First-principles data

When Sn3TiSe8 (P2/m) (under uniaxial strain of +1.2% in the [100] direction) is calculated with HSE06+D3(BJ), the N(E) within ~0.4 eV of E_F is 0.120 states/eV per atom, the E(ε) − E(0) is 1.104 meV atom⁻¹ and the σ_uniaxial (tensile > 0) is 1.195 GPa. We ran rMS-RPBEl on Fe2YGe2 (I4/mmm) (remark: doubtful: it relaxed to a cell whose proportions differ from the given one's by over 8%) and found that its N(E) within ~0.4 eV of E_F is 0.476 states/eV per atom, its spin polarisation of the electronic states near the Fermi level is -5.12 % and its largest single-site spin moment (m_max) is 2.574 μ_B. When CoFeTe2 (P-3m1) is calculated with SOGGA, the N(E) within ~0.4 eV of E_F is 0.983 states/eV per atom and the largest normal-mode wavenumber at the simulation cell's Brillouin-zone center is 253.1 cm^-1. We ran OFR2 on Zr2TeS (Pmc21) and found that its N(E) within ~0.4 eV of E_F is 0.447 states/eV per atom. When Zn2Zr7HfMg2 (I4mm) (under uniaxial strain of +3% in the [001] direction) is calculated with HSE06 hybrid DFT, the N(E) within ~0.4 eV of E_F is 0.611 states/eV per atom, the E(ε) − E(0) is 2.660 meV atom⁻¹ and the σ_uniaxial (tensile > 0) is 0.857 GPa. When AlGaCdZnCa (C2) is calculated with DFT (PBEsol), the N(E) within ~0.4 eV of E_F is 0.325 states/eV per atom, the largest normal-mode wavenumber at the simulation cell's Brillouin-zone center is 276.8 cm^-1 and the energy of mixing ΔE_mix (reference states: CaZn2GaAl and CaCd2GaAl, both in space group Imm2) is 15.27 meV atom⁻¹. We ran PBEsol+SOC on ZnMnLa6N2 (I4/mmm) and found that its N(E) within ~0.4 eV of E_F is 0.952 states/eV per atom, its largest single-site spin moment (m_max) is 3.507 μ_B and its magnitude of the largest atomic orbital magnetic moment is 0.012 μ_B. We ran vdW-DF-cx on Zr3HfC4 (Pm-3m) and found that its N(E) within ~0.4 eV of E_F is 0.154 states/eV per atom. When CrWVTa3 (Imm2) is calculated with HSE06 hybrid DFT, the N(E) within ~0.4 eV of E_F is 0.791 states/eV per atom and the energy of mixing ΔE_mix (reference states: Ta4WCr and V4WCr, both in space group P4/mmm) is 40.80 meV atom⁻¹. When Fe3Cd (Cmmm) is calculated with TM (remark: doubtful: the cells may differ in a second way, such as a distortion that only some of them made, so their differences needn't come from the stated change), the N(E) within ~0.4 eV of E_F is 0.839 states/eV per atom and the spin polarisation of the electronic states near the Fermi level is -42.56 %. We ran MS-B86bl on Sn3Cu4Au (Pmm2) and found that its N(E) within ~0.4 eV of E_F is 0.390 states/eV per atom. We ran HSE06 hybrid DFT on GaAgSc (Imm2) and found that its N(E) within ~0.4 eV of E_F is 0.350 states/eV per atom. When WCr3Sb8 (P422) (-2.4% (110) biaxial strain) is calculated with optB88-vdW, the N(E) within ~0.4 eV of E_F is 0.642 states/eV per atom, the spin polarisation of the electronic states near the Fermi level is 20.12 % and the largest single-site spin moment (m_max) is 3.003 μ_B. When PdNiP (P-62m) is calculated with r2SCAN meta-GGA, the N(E) within ~0.4 eV of E_F is 0.511 states/eV per atom. When SnWTa2S8 (P3m1) (in the unit cell of Ta2WSnSe8) is calculated with HSE06 hybrid DFT, the N(E) within ~0.4 eV of E_F is 0.313 states/eV per atom. We ran DFT (PBEsol) on B1 HfN and found that its N(E) within ~0.4 eV of E_F is 0.294 states/eV per atom, its Hill-averaged shear modulus G_H is 173.6 GPa, its Hill-averaged Young's modulus is 435.2 GPa, its stiffness matrix element C11 is 667.1 GPa, its stiffness matrix element C12 is 107.1 GPa and its stiffness matrix element C44 is 124.8 GPa. As measured, HfN (Fm-3m) has a shear modulus of 202 GPa (cubic), a Young's modulus of 420 GPa (ceramic, 298 K, 5% porosity), a C11 of 679 GPa (295 K, neutron scattering), a C12 of 119 GPa (295 K, neutron scattering) and a C44 of 150 GPa (295 K, neutron scattering).